GGA-PBEsol run on Cd₂Hg₈Se₃S₅Te₂ (space group C2, No. 5) finished: ΔH_mix relative to CdHg₄Se₄Te (I4̄m2) and CdHg₄S₄Te (I4̄m2) = 9.526 meV/atom
GGA-PBEsol run on Ca₂LuSbO₆(112̄0) surface (space group R3̄, No. 148), thickness t = 5.7 Å finished: CBM depth below vacuum = 3.7 eV
HSE run on MgGaAlSeS₂Te (space group P1, No. 1) finished: bulk modulus K = 40 GPa
TM run on CaI₂, ultrathin sheet finished: IP = 6.8 eV
HSE run on In₅GaN₄As₂ (space group Cm, No. 8), neutral gallium self-interstitial (Gaᵢ), simulation box of 24 atoms finished: D(E) averaged from about 0.4 eV below to about 0.4 eV above EF = 0.099 states/eV per atom
r²SCAN run on Ni₃In (space group P6₃/mmc, No. 194), palladium dopant on a nickel site (PdNi), substitution level 1/18 finished: D(E) averaged from about 0.4 eV below to about 0.4 eV above EF = 0.830 states/eV per atom, electron spin polarization in an energy window around EF = -42.74 %, largest atomic spin magnetic moment = 0.365 μB
SevenNet-0 (machine-learned potential) run on SnSi (space group Cm, No. 8) (remark: doubtful: it relaxed to a cell whose proportions differ from the given one's by over 8%) finished: enthalpy of formation = 0.1 eV atom⁻¹
PET-OMat-S (machine-learned potential) run on zinc blende ScN finished: bulk modulus K = 139 GPa; vs expt.: ScN (Fm-3m): bulk modulus 221 GPa (powder, synchrotron XRD in a diamond anvil cell to 53.9 GPa)